{"formula": "PdPtNiTe6", "sg": "P312", "xc": "LDA", "computed band gap E_g [eV]": 0.00}
{"formula": "CaGeS2O8", "sg": "R-3m", "xc": "HSE06", "computed band gap E_g [eV]": 5.06}
{"formula": "In2Si2P3Br3", "case": "2D form, cell parameters taken from Al2Si2P3Br3", "xc": "HSE06", "computed band gap E_g [eV]": 2.17}
{"formula": "BaSr2S3", "sg": "C2/c", "xc": "HSE06", "computed band gap E_g [eV]": 3.32}
{"formula": "Au3PdSn3", "sg": "R-3", "xc": "HSE06", "computed band gap E_g [eV]": 0.00}
{"formula": "BaSrScFeO6", "sg": "F-43m", "xc": "r2SCAN", "remark": "not the ground state", "computed band gap E_g [eV]": 0.68}
{"formula": "MgZn4SSe4", "sg": "R3m", "case": "-1.5% biaxial strain in the (10-10) plane", "xc": "HSE06", "computed band gap E_g [eV]": 2.62}
{"formula": "BaCaCu2As2", "sg": "P-3m1", "xc": "LDA", "computed band gap E_g [eV]": 0.00}
{"formula": "cubic strontium titanate", "sg": "Pm-3m", "case": "(111) biaxial strain, ε = -1.2%", "measured": "unstrained SrTiO3 (Pm-3m): band gap = 3.2 eV (powder, photoelectrochemical photocurrent spectrum)", "xc": "GW (G₀W₀@r²SCAN)", "computed band gap E_g [eV]": 3.48}
{"formula": "AgF2H", "sg": "R-3m", "xc": "AM05", "computed band gap E_g [eV]": 1.59}
{"formula": "Mg2AlSbN4", "sg": "Pmn21", "case": "+1.5% uniaxial strain along [001]", "xc": "DD-PBE0", "computed band gap E_g [eV]": 3.32}
{"formula": "ZrSc5AlAs2", "sg": "Amm2", "xc": "r²SCAN+SOC", "computed band gap E_g [eV]": 0.00}
{"formula": "Cs2Li4UO6", "sg": "P-3m1", "xc": "MN12-SX", "computed band gap E_g [eV]": 4.38}
{"formula": "HfZr2Pt4As4", "sg": "Pm", "xc": "PBEsol", "computed band gap E_g [eV]": 0.00}
{"formula": "Zn3V2O8", "sg": "R-3m", "case": "+2% biaxial strain in the (0001) plane", "measured": "unstrained Zn3V2O8 (Cmce): band gap = 2.96 eV (powder, UV-vis absorption edge with integrating sphere)", "xc": "HSE06", "computed band gap E_g [eV]": 4.56}
{"formula": "C3H6MoN2O6", "sg": "P21/m", "case": "pressure: 4.5 GPa", "xc": "AK13", "computed band gap E_g [eV]": 2.62}
{"formula": "AuInSe2", "sg": "R-3m", "xc": "r2SCAN", "computed band gap E_g [eV]": 0.30}
{"formula": "MgCd3", "sg": "Pmmn", "measured": "MgCd3 (DO_19, P63/mmc): band gap = 0 eV (a metal, no gap)", "xc": "r2SCAN", "computed band gap E_g [eV]": 0.00}
{"formula": "C4H8N2S2", "sg": "C2/c", "xc": "HSE06+D3", "computed band gap E_g [eV]": 4.89}
{"formula": "Ni4Mo3WO16", "sg": "C2", "xc": "HSE06", "computed band gap E_g [eV]": 2.88}
{"formula": "Tl2Cu2HfSe4", "sg": "C2/m", "xc": "HSE06", "computed band gap E_g [eV]": 0.99}
{"formula": "BaCa3O12", "sg": "C2", "xc": "LDA", "computed band gap E_g [eV]": 2.35}
{"formula": "LaPdPb2", "sg": "Cmcm", "case": "cell parameters taken from LaPdSn2", "xc": "HSE06", "computed band gap E_g [eV]": 0.00}
{"formula": "lead orthosilicate", "sg": "Pnma", "xc": "SCAN+rVV10", "computed band gap E_g [eV]": 3.46}
{"formula": "Na2ZnSiS4", "sg": "Pc", "case": "cell parameters taken from Ag2ZnSiS4", "xc": "LDA", "computed band gap E_g [eV]": 3.50}
{"formula": "Pb2Cd2SnS5", "sg": "I4mm", "case": "(110) biaxial strain, ε = +1%", "xc": "r²SCANh", "computed band gap E_g [eV]": 0.83}
{"formula": "TiGe2SiO8", "sg": "Cmmm", "xc": "PBEsol", "computed band gap E_g [eV]": 1.72}
{"formula": "Ta5Cr2", "sg": "R-3m", "case": "+1.5% biaxial strain in the (0001) plane, other dimensions held", "xc": "PBEsol", "computed band gap E_g [eV]": 0.00}
{"formula": "chalcopyrite copper aluminum ditelluride", "case": "under uniaxial strain of -0.75% in the [001] direction", "measured": "unstrained CuAlTe2 (chalcopyrite, I-42d): band gap = 2.06 eV (300 K)", "xc": "HSE06", "computed band gap E_g [eV]": 2.20}
{"formula": "beta-cristobalite silica", "sg": "I-42d", "case": "(100) biaxial strain, ε = +1.2%", "measured": "unstrained SiO2 (amorphous, fused silica): band gap = 9.0 eV (298 K)", "xc": "DD-r²SCANH", "computed band gap E_g [eV]": 10.47}
{"formula": "CdHg2ZnTe4", "sg": "I-4", "case": "-1.6% biaxial strain in the (001) plane", "xc": "SOGGA", "remark": "doubtful: the gap is so narrow that the bands may be crossed or inverted", "computed band gap E_g [eV]": 0.06}
{"formula": "Ti4TaC5", "sg": "I4/m", "case": "at 10 GPa", "xc": "HSE06", "computed band gap E_g [eV]": 0.00}